compound & space group & system & method & remark & result & experiment \\
\hline
B1 vanadium(IV) carbide & - & - & PW91+SOC & - & mean density of states in a window of roughly ±0.2 eV centred on E$_F$ 0.536 states/eV per atom; Fermi-surface average of v$_F$ 4.865 10⁵ m/s & - \\
Ni$_2$PdPt$_3$Fe$_2$ & Pmm2, no. 25 & - & EAM (force field) & - & Voigt–Reuss–Hill shear modulus 55.48 GPa; VRH Young's modulus 152.6 GPa; polycrystalline Poisson's ratio ν (Hill average) 0.375; polycrystalline P-wave velocity 4.314 km s⁻¹; aggregate shear-wave velocity V$_S$ 1.927 km s⁻¹; Θ$_D$ (elastic) 276.8 K & - \\
NiCo$_3$RuSi$_{10}$ & Cm, no. 8 & pressure: 8 GPa & r2SCAN+rVV10 & doubtful: the cells may differ in a second way, such as a distortion that only some of them made, so their differences needn't come from the stated change & mean density of states in a window of roughly ±0.4 eV centred on E$_F$ 0.254 states/eV per atom & - \\
zinc-blende boron nitride & - & (111) in-plane biaxial strain of +3%, no out-of-plane cell relaxation & PBEsol & without LO-TO splitting & ω$_{max}$(Γ) 1029 cm^-1 & unstrained BN (zinc blende (cubic), F-43m): highest zone-centre phonon 1056 cm⁻¹ (Raman scattering) \\
SnHgS$_2$ & - & sheet & LDA & - & formation energy from the elements -0.15 eV per atom & - \\
NiCu$_3$ & I4/mmm, no. 139 & uniaxially strained by +2% along [100] & r2SCAN & - & Fermi-surface average of v$_F$ 5.971 10⁵ m/s; ΔE vs. the undeformed cell 1.325 meV per atom; uniaxial stress (tension positive) 2.069 GPa & - \\
L10 PdNi & - & - & PBE & - & volume 13.3 Å^3/atom & - \\
arsenic & - & sheet, ε$_{yy}$ = +3%, other strain components zero, y in-plane and ⊥ shortest lattice vector & PBEsol & - & EA 3.93 eV & - \\
TiSn & P63/mmc & - & MACE-MPA-0 (machine-learned potential) & - & wavenumber of the lowest-lying optical phonon at the Brillouin zone centre (negative if imaginary) 46.43 cm^-1 & - \\
chromium antimony trisulfide & - & sheet & PBEsol & - & a 3.724 Å; avg. NN distance r$_{NN}$ 2.393 Å; distance between the outermost atomic planes 6.231 Å; minimum first-shell distance around S 2.208 Å; maximum distance from S to its first-shell neighbors 2.625 Å & - \\
ordered In$_{0.5}$Ga$_{0.5}$Se & P6$_3$mc, no. 186 & - & r2SCAN+rVV10 & without LO-TO splitting & ω$_{max}$(Γ) 270 cm^-1 & - \\
SnHf$_3$O$_8$ & P2/m, no. 10 & pressure: 3 GPa & LAK & - & average electron effective mass 0.64 mₑ & - \\